{"formula": "delta′-dititanium nitride", "sg": "I41/amd, tetragonal", "case": "(001) surface, film thickness 6.6 Å", "xc": "DFT (PBEsol)", "calculated band gap Eg [eV]": 0.00}
{"formula": "Li2AgSn2", "sg": "I41/amd", "case": "(001) surface, 5.0 Å film", "xc": "PBE+D3(BJ)", "calculated band gap Eg [eV]": 0.00}
{"formula": "AsSbBrCl2I3", "case": "sheet", "xc": "PBE0@PBE", "calculated band gap Eg [eV]": 4.51}
{"formula": "TiNi3-type ThPd3", "sg": "P63/mmc, hexagonal", "xc": "DFT (PBEsol)", "calculated band gap Eg [eV]": 0.00}
{"formula": "cubic SrF2", "sg": "Fm-3m", "case": "(111) surface, 16.6 Å film", "xc": "DFT (PBEsol)", "calculated band gap Eg [eV]": 6.50}
{"formula": "β-silicon carbide", "case": "(110) surface, 13.9-Å-thick slab passivated with hydrogen", "expt.": "bulk SiC (β, sphalerite, F-43m): band gap = 2.3 eV (298 K)", "xc": "HSE06@PBE", "calculated band gap Eg [eV]": 2.61}
{"formula": "hexagonal TiRh", "sg": "P-6m2, hexagonal", "expt.": "TiRh (phase not stated): band gap = 0 eV (a metal, no gap)", "xc": "DFT (PBE)", "calculated band gap Eg [eV]": 0.00}
{"formula": "2H-SnS2", "sg": "P-3m1", "case": "sheet, 1 layer", "expt.": "SnS2 (P-3m1): band gap = 2.27 eV (monolayer)", "xc": "hybrid DFT (HSE06)", "calculated band gap Eg [eV]": 2.40}
{"formula": "cubic CuRu3", "sg": "Pm-3m, cubic", "case": "(111) surface, film thickness 4.3 Å", "xc": "DFT (r2SCAN)", "calculated band gap Eg [eV]": 0.00}
{"formula": "trigonal ordered CuBr0.5I0.5", "sg": "P3m1, trigonal", "xc": "HSE03", "calculated band gap Eg [eV]": 1.98}
{"formula": "monoclinic lithium carbonate", "case": "(001) surface, film thickness 11.5 Å", "expt.": "bulk Li2CO3 (C2/c): optical gap = 7.5 eV (roughly, between 7.1 and 7.6 eV by the onset's assumed shape, at 295 K, by reflection electron energy loss spectroscopy)", "xc": "PBE0@PBE", "calculated band gap Eg [eV]": 7.52}
{"formula": "rhombohedral In2Ga3As4Sb", "sg": "R3m, rhombohedral", "case": "(11-20) surface, film thickness 4.2 Å", "xc": "DFT (LDA)", "calculated band gap Eg [eV]": 1.39}